First-principles data

With MACE-MPA-0+D3(BJ) (machine-learned potential), we obtain for AgSc$_4$AlSe$_8$ [P$\bar{4}$2m] (remark: without LO-TO splitting) a highest-frequency Γ mode without LO–TO splitting of 313 cm-1. Calculations on Li$_3$AgH$_4$Se$_4$ [P2] with PBEsol yield a m$_h$* (harmonic average over directions) of 0.648 m₀, a G$_{Hill}$ of 5.50 GPa, a Young's modulus E in the Hill approximation of 15.09 GPa, a Hill-averaged Poisson ratio of 0.371 and a polycrystalline P-wave velocity of 2.776 km s⁻¹. When C42H28 (P-1) is measured, the band gap is 2.9 eV (lower end of the quoted range of measured gaps). With r2SCAN+D3(BJ), we obtain for triclinic rubrene (C$_{42}$H$_{28}$) (remark: doubtful: the cell isn't fully relaxed) a calculated bandgap energy of 1.35 eV. With r²SCAN, we obtain for VW$_2$Si$_6$ [Immm] (uniaxial [100] strain of +0.8%) a DOS near E$_F$ (about ±0.2 eV) of 0.284 states/eV per atom, an E(ε) − E(0) of 0.697 meV per atom and an axial stress under uniaxial loading (tensile positive) of 2.211 GPa. With SevenNet-l3i5+D3(BJ) (machine-learned potential), we obtain for Al$_2$TeS$_4$ [C2/m] ([010], [100] shear strain component = +4.5%) (remark: doubtful: it relaxed to a cell whose proportions differ from the given one's by over 8%) an E(ε) − E(0) of 1.217 meV per atom and a shearing stress (τ) of 0.378 GPa. With SevenNet-0 (machine-learned potential), we obtain for TiCoNi$_2$ [P4/mmm] an atomic volume of 11.7 Å³/atom. Calculations on NiSi2P3 [Cm] with LDA yield an atomic volume of 16.8 Å³/atom. With r²SCAN, we obtain for VTi$_2$Si$_3$C$_6$ [P3m1] (uniaxial [11$\bar{2}$0] strain of +1%) an optical reflectance for 589 nm light of 35.87 %, a real part of the complex refractive index at 589 nm of 3.830, an imaginary part of the refractive index at 589 nm of 0.749, a real part of the complex refractive index at 193 nm of 1.756 and an imaginary part of the refractive index at 193 nm of 1.828.